Computed values

At the HSE03 level, Al1 Ca3 O1 (Pm-3m) (+1% [110] uniaxial strain) shows a calculated VBM–CBM gap of 0.00 eV. At the HSE06 level, NiCu (Pm-3m) (on the lattice of PdCu) shows a calculated VBM–CBM gap of 0.00 eV. At the HSEsol level, Ti3Zn2In (P4/mmm) shows a calculated VBM–CBM gap of 0.00 eV. At the r2SCAN level, magnesium boron nitride (Mg3BN3) (P4/mmm) (+2.4% strain along [001], no Poisson relaxation) shows a calculated VBM–CBM gap of 0.84 eV. According to PBEsol, H4 Te1 Y2 (R-3m) has a calculated VBM–CBM gap of 0.82 eV. At the vdW-DF3-opt2 level, potassium peroxide (KO) (P6_3/mmc) shows a calculated VBM–CBM gap of 2.27 eV. At the r2SCAN0 level, Mn2 O6 Zr1 (P-31m) (P = 10 GPa) (remark: not the ground state) shows a calculated VBM–CBM gap of 4.76 eV. At the HISS level, Ag2In2SeS3 (Pm) (remark: doubtful) shows a calculated VBM–CBM gap of 0.67 eV. At the DD-RSH-CAM level, InNbO4 (Pnc2) shows a calculated VBM–CBM gap of 6.03 eV. According to M06-SX, Gd1 Mo1 N3 (Cmcm) has a calculated VBM–CBM gap of 1.91 eV. According to LC-ωPBE, GaAlBAs3 (P3m1) (-3% biaxial strain in the (0001) plane) has a calculated VBM–CBM gap of 5.47 eV. According to HSE06, Mo1 Nb4 Ta1 (Cmmm) has a calculated VBM–CBM gap of 0.00 eV. According to SG4, TiTaNb6 (Amm2) (on the lattice of TiTaW6) has a calculated VBM–CBM gap of 0.00 eV. At the HSE06+D3 level, SiF4 (I-43m) shows a calculated VBM–CBM gap of 10.25 eV. At the HSE12s level, Au4 S4 Zr1 (I-42m) shows a calculated VBM–CBM gap of 0.83 eV. According to LAK, ordered NaMgP0.5As0.5 (P4mm) (remark: doubtful: the cell isn't fully relaxed) has a calculated VBM–CBM gap of 2.28 eV. At the PBEsol level, lithium tetraiodoaluminate (LiAlI4) (I-4) (-1.5% biaxial (100) strain at constant perpendicular cell length) shows a calculated VBM–CBM gap of 3.47 eV. According to HSE06, Ag3 As2 Au1 Ba4 P2 (Imm2) has a calculated VBM–CBM gap of 0.39 eV. According to OFR2, B2 Ni2 Zr1 (I4/mmm) has a calculated VBM–CBM gap of 0.00 eV. At the PBE0 level, barium titanium sulfide (BaTiS3) (R-3c) shows a calculated VBM–CBM gap of 1.32 eV. In experiments on BaTiS3 (hexagonal room-temperature phase, P63cm), the band gap is 0.3 eV (300 K, scanning tunnelling spectroscopy). According to vdW-DF, Ti4C3O (Cmmm) has a calculated VBM–CBM gap of 0.00 eV. According to r2SCANh, Al2NP (P3m1) has a calculated VBM–CBM gap of 0.74 eV. At the HSE06 level, Na2CaHfTe4 (P2/m) (-2.4% biaxial strain in the (001) plane, other dimensions held) shows a calculated VBM–CBM gap of 0.67 eV. According to evGW0@r2SCAN, Ga2AlPAs2 (P3m1) (+1.5% biaxial strain in the (0001) plane) has a calculated VBM–CBM gap of 1.84 eV. According to HSE06, ordered Ga0.25Al0.75Sb0.75As0.25 (Pmm2) (+1.5% biaxial (100) strain at constant perpendicular cell length) has a calculated VBM–CBM gap of 1.11 eV. At the HSE06 level, O8 Si1 Sn6 (F-43m) shows a calculated VBM–CBM gap of 2.07 eV. At the HSE06+D3(BJ) level, In3GaSe2S2 (Cm) (at 6 GPa) shows a calculated VBM–CBM gap of 1.08 eV. At the HSE06 level, ordered Cd0.2Zn0.8S0.6Te0.4 (R3m) (P = 1 GPa) shows a calculated VBM–CBM gap of 1.31 eV. According to revTPSS, As4 Cs1 Mg3 Rb1 Si1 (P2) (under +1.5% shear between [010] and [100]) has a calculated VBM–CBM gap of 1.18 eV. At the PBEsol level, Cu1 Te2 Y1 (I-42d) shows a calculated VBM–CBM gap of 1.02 eV. When Cu1 Te2 Y1 (low-temperature trigonal, P-3m1) is measured, the band gap is 0.6 eV (ceramic). According to HISS, SnTe (R-3m) (+0.75% biaxial strain in the (0001) plane) has a calculated VBM–CBM gap of 0.00 eV. Measurements on unstrained SnTe (rock salt, Fm-3m) find a band gap of 0.18 eV. At the HSE06 level, Al1 Hf1 N1 Sc2 (P4/mmm) (lattice parameters set to Sc2TiAlN values) shows a calculated VBM–CBM gap of 0.00 eV.